Calculated properties

DFT (LDA) predicts that Ti3Sr2BaO9 (P-3m1, no. 164) (remark: doubtful: it includes the strain energy of another functional's geometry) has a ΔH_f of -3.5 eV per atom. rev-vdW-DF2 predicts that GeBi4Te7 (P-3m1, no. 164) (+1.2% uniaxial strain parallel to [11-20]) has a strain averaged over the two transverse directions of -0.385 %. DFT-PBEsol gives TiZrHf2O8 (P2/m, no. 10) (+0.5% uniaxial strain parallel to [001]) a volume per atom of 12 Å^3/atom. When CsAu (Pm-3m) at ambient pressure is measured, the volume is 38.71 Å³/atom (diffraction). DFT-r2SCAN predicts that CsCl-type cesium auride (under an applied pressure of 4 GPa) has a volume per atom of 33 Å^3/atom. DFT-PBEsol gives CoAl (P3m1) a N(E) within ~0.2 eV of E_F of 0.897 states/eV per atom, a ⟨v_F⟩ of 2.430 10⁵ m/s, a spin polarization near the Fermi level of -42.53 %, a maximum local spin moment of 1.215 μB, a polarization-averaged intraband plasma energy of 4.678 eV and an intraband plasma frequency ω_p (E ∥ ab) of 4.534 eV. DFT-PBE predicts that SnZrBa2O6 (P4/mmm, no. 123) (-1.2% (001) biaxial strain) has an out-of-plane strain normal to (001) of 0.725 %. In experiments on Zr2Cu (I4/mmm), the band gap is 0 eV (a metal, no gap). revTPSS gives tetragonal Zr2Cu a calculated electronic band gap of 0.0 eV. As measured, Mo2Se3Te (alloy, P63/mmc) has an optical gap of 1.42 eV (1 layer, photoluminescence peak). GLLB-SC predicts that Mo2Se3Te (P3m1) has a calculated E_g (direct) of 1.355 eV. DFT (LDA) predicts that HfSi3C4 (P3m1, no. 156) (remark: doubtful: it includes the strain energy of another functional's geometry) has a ΔH_f of -0.1 eV per atom. DFT-PBEsol gives Ge3Sn3N8 (R-3m, no. 166) an effective mass of electrons of 0.14 m_0. DFT-r2SCAN predicts that Sr2RbCsCl6 (Amm2, no. 38) (-0.5% (001) biaxial strain) has a volume per atom of 33 Å^3/atom. DFT-PBEsol gives spinel magnesium gallate (Fd-3m, no. 227) (-2% (001) biaxial strain) (remark: doubtful) a hole conductivity effective mass (directional harmonic mean) of 1.398 m_0. rSCAN gives CuMn5Se6 (R-3, no. 148) (remark: not the ground state) a N(E) within ~0.4 eV of E_F of 0.377 states/eV per atom, a spin polarization near the Fermi level of 50.98 % and a maximum local spin moment of 4.243 μB. LAK predicts that TaHfCN (R3m, no. 160) has a calculated electronic band gap of 0.0 eV. In the lab, Mg (P63/mmc) shows a bulk modulus of 35.4 GPa (isothermal). MEAM (force field) gives Mg (Im-3m) a B_0 of 37 GPa. MACE-MPA-0 (machine-learned potential) gives Mg7Mn (Fm-3m) (on the lattice of Mg7Ti) a B_0 of 39 GPa.